Simulation summary

| compound | space group | system | theory | remark | result | observed |
|---|---|---|---|---|---|---|
| 2H delafossite AlCuO2 | - | - | first-order quasi-harmonic phonons in HSE06 (with r²SCAN's k-mesh correction) | - | largest principal thermal expansion coefficient α_max (HSE06, 300 K) 8.1 10⁻⁶/K | - |
| BaLa2Cu2ZnSb4 | I-42d | - | r²SCAN+rVV10 | - | net spin moment 0.00 Bohr magnetons per atom | - |
| KLiLu2O4 | R3m | (0001) surface | r2SCAN meta-GGA | may be polar | surface energy γ 0.81 J/m2 | - |
| MgSb2Te4 | R-3m | temperature: 300, bands: hse06, carriers: electrons, doping: 19 | AMSET without the carriers' screening of phonons (r²SCAN's bands fitted to HSE06's, with spin-orbit coupling) | - | AMSET thermopower at n = 10¹⁹ cm⁻³ and T = 300 K -273 μV K⁻¹; AMSET-calculated power factor (PF) at 300 K, maximised over electron concentration 46.5 μW/(cm K²); maximum n-type power factor along the best axis at 300 K (AMSET) 54.3 μW/(cm K²); n-type power factor anisotropy at 300 K (AMSET, best-axis peak over worst-axis value at the same doping) 1.3; zT_max (n-type, 300 K, assumed κ_lat) 0.56 | - |
| β-ZrNBr | - | - | r2SCAN meta-GGA | - | volume per atom 19.4 Å³ per atom | ZrNBr (Pmmn): volume = 21.37 Å³/atom (diffraction) |
| CdAgRbTe2 | Pnma, No. 62 | - | HSE06+D3 | - | volume per atom 31.3 Å³ per atom | - |
| RuY4S3 | Pm-3m, No. 221 | - | r2SCAN meta-GGA | - | ρ 5.28 g/cm³; E_hull (compound itself excluded from the hull) 107 meV atom⁻¹; N(EF) 0.64 per eV per atom | - |
| VSi2N4 | P63/mmc | - | HSE06 hybrid DFT | - | computed smallest valence-to-conduction band separation at the same k-point 0.35 eV | - |